Task: estimate the HSE06 result for the (11$\bar{2}$0) surface of AlCrTi$_{4}$N$_{2}$ (P$\bar{6}$m2) (5.9 Å film) (remark: doubtful).
Answer: theoretical bandgap 0.00 eV

Q: What does LDA give for the (110) surface of In$_{2}$YBa (P4/mmm) (13.8 Å film)?
A: The theoretical bandgap is 0.00 eV.

Q: What does HSE06 give for the (0001) surface of InPd$_{3}$ (P6$_{3}$/mmc) (15.9 Å film)?
A: The theoretical bandgap is 0.00 eV.

Q: What does HSE06 give for Pd6SnTe2 (P-62m)?
A: The theoretical bandgap is 0.00 eV.

Task: estimate the r2SCAN result for the (11-20) surface of InGa4As2Sb3 (R3m) (6.4 Å film).
Answer: theoretical bandgap 0.44 eV

Q: What does HSE06 give for the (010) surface of B3NPAs (Cm) (4.4 Å film)?
A: The theoretical bandgap is 0.78 eV.

Task: estimate the PBEsol result for the (10-10) surface of TiMnGaC (P63mc) (12.8 Å film).
Answer: theoretical bandgap 0.00 eV

Q: What does MS-B86bl give for WPt3 (Pmmn)?
A: The theoretical bandgap is 0.00 eV.

Q: What does revTPSS give for Al$_{2}$InScCu$_{4}$S$_{4}$Se$_{4}$ (C2)?
A: The theoretical bandgap is 1.03 eV.

Task: estimate the HSE06 result for Sc2BiSe (R-3m).
Answer: theoretical bandgap 0.00 eV

Task: estimate the r²SCAN+D3(BJ) result for NaHF$_{2}$ (Pnnm).
Answer: theoretical bandgap 7.96 eV

Q: What does r²SCAN+SOC give for the (11$\bar{2}$0) surface of TiZr$_{2}$HfN$_{4}$ (P$\bar{6}$m2) (7.7 Å film)?
A: The theoretical bandgap is 0.00 eV.

Q: What does PBEsol+DMFT give for Rh$_{3}$IrCr$_{12}$ (Fm$\bar{3}$)?
A: The theoretical bandgap is 0.00 eV.

Q: What does PBEsol give for the (100) surface of orthorhombic GdF$_{3}$ (9.8 Å film)?
A: The theoretical bandgap is 3.88 eV.
In the lab, GdF3 (Pnma) shows a band gap of 11.0 eV (film).

Task: estimate the HSEsol result for the (100) surface of CuCa$_{2}$O$_{2}$Cl$_{2}$ (I4/mmm) (9.6 Å film).
Answer: theoretical bandgap 0.00 eV
In experiments on bulk CuCa2O2Cl2 (I4/mmm), the optical gap is 2.04 eV (charge-transfer peak in steady-state reflectivity at room temperature).

Q: What does HSE06 give for the (010) surface of Ag$_{2}$GeSTe$_{2}$ (Cmc2$_{1}$) (7.3 Å film)?
A: The theoretical bandgap is 1.46 eV.

Task: estimate the r²SCAN+SOC result for the (100) surface of TiHf$_{5}$N$_{5}$ (C2/m) (14.1 Å film).
Answer: theoretical bandgap 0.00 eV

Q: What does HSE06+D3(BJ) give for Sn$_{2}$Ti$_{2}$NbS$_{10}$ (C2/m)?
A: The theoretical bandgap is 0.00 eV.

Task: estimate the LDA result for IrBa$_{4}$S$_{6}$ (R$\bar{3}$c).
Answer: theoretical bandgap 0.00 eV

Task: estimate the LDA result for a freestanding sheet of Ga$_{2}$Te$_{5}$ (C2/m) (2 layers).
Answer: theoretical bandgap 0.65 eV
As measured, Ga2Te5 (I4/m) has a smallest direct gap of 1.36 eV (film, optical absorption corrected for scattering).

Task: estimate the r2SCAN result for the (11$\bar{2}$0) surface of Al$_{3}$CuIr$_{2}$Ru$_{2}$ (R$\bar{3}$m) (10.5 Å film).
Answer: theoretical bandgap 0.00 eV

Q: What does HSE06 give for a (100) film of YAu (about 11 Å thick, with Ag for the outermost Au)?
A: The theoretical bandgap is 0.00 eV.

Q: What does PBEsol give for In$_{2}$Te (C2/m)?
A: The theoretical bandgap is 0.00 eV.

Task: estimate the r²SCANh result for Al$_{2}$HgSe$_{2}$Te$_{2}$ (C2).
Answer: theoretical bandgap 2.00 eV